NbVAu$_{2}$ in #123, +0.75% biaxial strain in the (110) plane
functional: r²SCAN
unit-cell edge length a: 3.944 Å
unit-cell parameter c: 4.214 Å
density ρ: 13.63 g/cc
⟨d$_{NN}$⟩: 2.764 Å
distance from vanadium to the closest atom in its first coordination shell: 2.764 Å
longest V–X distance (X = first-shell neighbor): 2.886 Å

TaRu$_{5}$Si$_{4}$ in #123, at 4 GPa
functional: r²SCAN
unit-cell edge length a: 2.899 Å
unit-cell parameter c: 15.24 Å
density ρ: 10.35 g/cc
⟨d$_{NN}$⟩: 2.504 Å
distance from silicon to the closest atom in its first coordination shell: 2.447 Å
longest Si–X distance (X = first-shell neighbor): 2.560 Å

L12 PtFe$_{3}$ in #221
functional: r²SCAN
unit-cell edge length a: 3.747 Å
density ρ: 11.45 g/cc
⟨d$_{NN}$⟩: 2.649 Å
mean interatomic distance between iron and its 12 nearest neighbouring atoms: 2.649 Å
lab value: a = 3.727 Å (Cu3Au type (L1_2))

Sc$_{2}$AlF$_{9}$ in #164, -1.6% biaxial strain in the (0001) plane
functional: r²SCAN
unit-cell edge length a: 5.397 Å
unit-cell parameter c: 6.887 Å
density ρ: 2.752 g/cc
⟨d$_{NN}$⟩: 1.882 Å
distance from fluorine to the closest atom in its first coordination shell: 1.801 Å
longest F–X distance (X = first-shell neighbor): 2.012 Å

CaNiO$_{2}$ in #63
functional: PBEsol
unit-cell edge length a: 3.336 Å
lattice constant b: 15.68 Å
unit-cell parameter c: 3.647 Å
density ρ: 4.553 g/cc
⟨d$_{NN}$⟩: 1.951 Å

Li$_{2}$AlGaI$_{8}$ in #5, +1.5% uniaxial strain along [001]
functional: r²SCAN
unit-cell edge length a: 9.309 Å
lattice constant b: 11.39 Å
unit-cell parameter c: 9.425 Å
density ρ: 3.743 g/cc
⟨d$_{NN}$⟩: 2.602 Å
distance from lithium to the closest atom in its first coordination shell: 2.791 Å

CsZn4P3 in No. 123, +1.2% [001] uniaxial strain
functional: r²SCAN
unit-cell edge length a: 4.050 Å
unit-cell parameter c: 10.55 Å
density ρ: 4.677 g/cc
⟨d$_{NN}$⟩: 2.585 Å
distance from zinc to the closest atom in its first coordination shell: 2.393 Å
longest Zn–X distance (X = first-shell neighbor): 2.570 Å
lab value: unstrained CsZn4P3 (P4/mmm): a = 4.085, c = 10.333 Å (200 K, diffraction)

Sn$_{3}$SeTe$_{2}$ in #12
functional: r²SCAN
unit-cell edge length a: 7.667 Å
lattice constant b: 13.24 Å
unit-cell parameter c: 4.418 Å
density ρ: 6.254 g/cc
⟨d$_{NN}$⟩: 3.081 Å
mean interatomic distance between tellurium and its 6 nearest neighbouring atoms: 3.161 Å

MoBr$_{6}$ in #148, at 8 GPa
functional: r²SCAN+rVV10
unit-cell edge length a: 5.888 Å
unit-cell parameter c: 16.21 Å
density ρ: 5.888 g/cc
⟨d$_{NN}$⟩: 2.427 Å
distance from molybdenum to the closest atom in its first coordination shell: 2.427 Å
longest Mo–X distance (X = first-shell neighbor): 2.427 Å

InGa$_{7}$Se$_{6}$S$_{2}$ in #156, at 1 GPa
functional: r²SCAN+D3(BJ)
unit-cell edge length a: 3.722 Å
unit-cell parameter c: 31.44 Å
density ρ: 5.022 g/cc
⟨d$_{NN}$⟩: 2.435 Å
distance from gallium to the closest atom in its first coordination shell: 2.366 Å
longest Ga–X distance (X = first-shell neighbor): 2.594 Å

AgMnInTe$_{3}$ in #1
functional: r²SCAN
unit-cell edge length a: 4.540 Å
lattice constant b: 6.445 Å
unit-cell parameter c: 7.855 Å
density ρ: 5.509 g/cc
⟨d$_{NN}$⟩: 2.740 Å
distance from silver to the closest atom in its first coordination shell: 2.776 Å

ScInW$_{2}$N$_{6}$ in #6, -1% biaxial strain in the (100) plane
functional: HSE06
unit-cell edge length a: 5.378 Å
lattice constant b: 3.459 Å
unit-cell parameter c: 7.862 Å
density ρ: 7.263 g/cc
⟨d$_{NN}$⟩: 1.904 Å
distance from indium to the closest atom in its first coordination shell: 2.129 Å